Computed values

CGe7 (space group P-43m, No. 215), -1.6% (111) biaxial strain by r2SCAN → lattice constant a 5.363 Å, density 5.604 g/cm³, mean distance to the nearest neighbour 2.209 Å, shortest distance from Ge to its first shell of neighbours 2.090 Å, longest distance from Ge to its first shell of neighbours 2.423 Å, strain normal to the (111) plane 0.669 %
B20 CrGe (space group P213), -1.5% uniaxial strain along [111] by PBEsol → lattice constant a 4.689 Å, density 8.029 g/cm³, mean distance to the nearest neighbour 2.374 Å, shortest distance from Cr to its first shell of neighbours 2.354 Å, longest distance from Cr to its first shell of neighbours 2.920 Å, mean transverse strain 0.398 % [measured: unstrained CrGe (P213): a = 4.796 Å (single crystal, powder X-ray diffraction)]
MnAsS4 (space group C2/m), spins parallel by rev-vdW-DF2 → lattice constant a 11.38 Å, lattice constant b 3.389 Å, lattice constant c 5.959 Å, density 3.789 g/cm³, mean distance to the nearest neighbour 2.328 Å
ordered Cd0.2Zn0.8S0.6Se0.4 (space group I-4m2, No. 119) by PBEsol → lattice constant a 3.917 Å, lattice constant c 27.99 Å, density 4.859 g/cm³, mean distance to the nearest neighbour 2.384 Å
AgAlGeO4 (space group I-4, No. 82), +2.4% (001) biaxial strain by r2SCAN → lattice constant a 5.209 Å, lattice constant c 22.45 Å, density 4.439 g/cm³, mean distance to the nearest neighbour 1.828 Å, shortest distance from Al to its first shell of neighbours 1.742 Å, longest distance from Al to its first shell of neighbours 1.790 Å
C2NbTi5 (space group Pm, No. 6) by PBEsol → lattice constant a 3.058 Å, lattice constant b 4.192 Å, lattice constant c 8.960 Å, density 5.166 g/cm³, mean distance to the nearest neighbour 2.079 Å, β of the conventional cell 94.45 °
ordered ZrS1.5Se0.5 (space group Fmm2, No. 42), under an applied pressure of 12 GPa by r2SCAN+D3(BJ) → lattice constant a 5.958 Å, lattice constant b 8.795 Å, lattice constant c 7.774 Å, density 5.830 g/cm³, mean distance to the nearest neighbour 2.476 Å
AgPS (space group Pnma, No. 62), under an applied pressure of 0.5 GPa by HSE06 → lattice constant a 11.98 Å, lattice constant b 3.523 Å, lattice constant c 5.898 Å, density 4.559 g/cm³, mean distance to the nearest neighbour 2.183 Å, shortest distance from P to its first shell of neighbours 2.056 Å
Hg2Pb2Se5Sn (space group I4mm, No. 107) by r2SCAN → lattice constant a 4.239 Å, lattice constant c 29.79 Å, density 8.245 g/cm³, mean distance to the nearest neighbour 2.905 Å
Ti4Rh4Sb3As (space group P-43m) by HSE06 → lattice constant a 6.011 Å, density 7.976 g/cm³, mean distance to the nearest neighbour 2.586 Å
ordered ZrNbTa2Si0.5Ge1.5 (space group I4mm, No. 107) by r2SCAN → lattice constant a 5.371 Å, lattice constant c 14.79 Å, density 10.42 g/cm³, mean distance to the nearest neighbour 2.717 Å, shortest distance from Ge to its first shell of neighbours 2.711 Å, longest distance from Ge to its first shell of neighbours 2.783 Å
SrCaP4 (space group C2), at 1 GPa by r2SCAN → lattice constant a 6.702 Å, lattice constant b 5.473 Å, lattice constant c 7.488 Å, density 3.173 g/cm³, mean distance to the nearest neighbour 2.438 Å, shortest distance from Ca to its first shell of neighbours 2.850 Å
AlIrRhZn (space group F-43m, No. 216) by r2SCAN → lattice constant a 5.975 Å, density 12.07 g/cm³, mean distance to the nearest neighbour 2.587 Å
CdHfF6 (space group R-3), at 6 GPa by HSE06 → lattice constant a 5.000 Å, lattice constant c 15.11 Å, density 6.163 g/cm³, mean distance to the nearest neighbour 2.017 Å, mean distance from the Hf site to its 6 nearest neighbours 1.992 Å
D024 Pt3Ti, +0.5% (10-10) biaxial strain by r2SCAN → lattice constant a 5.546 Å, lattice constant c 9.092 Å, density 17.29 g/cm³, mean distance to the nearest neighbour 2.771 Å, shortest distance from Ti to its first shell of neighbours 2.773 Å, longest distance from Ti to its first shell of neighbours 2.792 Å [measured: unstrained Pt3Ti (D0_24, P63/mmc): a = 5.52, c = 9.019 Å]
Pd7Pt5 (space group Cm, No. 8) by PBEsol → lattice constant a 11.66 Å, lattice constant b 3.894 Å, lattice constant c 8.679 Å, density 16.20 g/cm³, mean distance to the nearest neighbour 2.740 Å, β of the conventional cell 116.5 °